Formula	Space group	Method	Atomic volume [A^3/atom]	measured
C15H12BrFN2O4	P1	r2SCAN+rVV10	10.1	volume 10.53 Å³/atom (100 K, diffraction)
AgCl5ScTl	C2/c	r2SCAN+rVV10	26.1	-
Ga3MnY2	P6_3/mmc	r2SCAN	19.4	-
Na2O11Si4Ti	I4/m	r2SCAN	12.5	volume 12.70 Å³/atom (diffraction)
LaSc3Zn4	P4/mmm	r2SCAN	20.5	-
Ag2RhY8	C2/m	r2SCAN	27.2	-
MgGaVO4	P4122	r2SCAN+U	10.3	-
C6H20N3O8P	P2_1	r2SCAN+rVV10	8.2	-
NiRuCuGe	F-43m	r2SCAN	12.3	-
LaRh2Sb2Ta	Pmn2_1	r2SCAN	22.6	-
Zr4C3N	R-3m	r2SCAN	12.8	-
La6CoPd2	P21/c	r2SCAN	30.5	-
Mo2NbSe4Te2	P3m1	r2SCAN+rVV10	23.3	-
AlCo3O6	C2/m	r2SCAN+U	9.7	-
pyrite-type platinum diarsenide	-	r2SCAN	18.1	volume 17.70 Å³/atom (diffraction)
AsHfSbTi	P-6m2	r2SCAN	20.4	-